First-principles data

We ran DFT (LDA) on orthorhombic Mg₂CrMoO₈ (Amm2, No. 38) (-0.75% uniaxial strain along [100]) and found that its calculated band gap E_g is 2.59 eV. When β-SnTe is calculated with DFT-PBEsol, the cell volume per atom is 31.0 Å³/atom. In experiments on it, the volume is 31.45 Å³/atom (diffraction). When InGa3Se3S (P3m1) (-1% biaxial strain in the (0001) plane) is calculated with vdW-DF-cx, the effective mass of electrons is 0.12 m_0. When monoclinic CuCrP₂S₆ (C2, No. 5) is calculated with LDA+U, the magnetization M is 0.30 Bohr magnetons per atom. We ran PET-OMat-S (machine-learned potential) on tetragonal Fe₅Co₂Pt₂Mn (P4/mmm, No. 123) and found that its formation energy is -0.05 eV atom⁻¹. When rhombohedral Ge₃Si₃N₈ (R3̄m, No. 166) is calculated with LAK, the calculated direct gap E_g,dir is 3.752 eV. We ran CHGNet 0.3.0 (machine-learned potential) on orthorhombic Ti₄CN₃ (Cmmm, No. 65) (+2% biaxial strain in the (001) plane) and found that its E_strain is 8.233 meV/atom and its mean in-plane stress (negative in compression) is 6.783 GPa. When orthorhombic PbSnO₃ (Amm2, No. 38) (+0.75% biaxial strain in the (010) plane) is calculated with DFT-PBE (remark: without LO-TO splitting), the highest phonon wavenumber at q = 0 (without LO–TO splitting) is 595 cm^-1.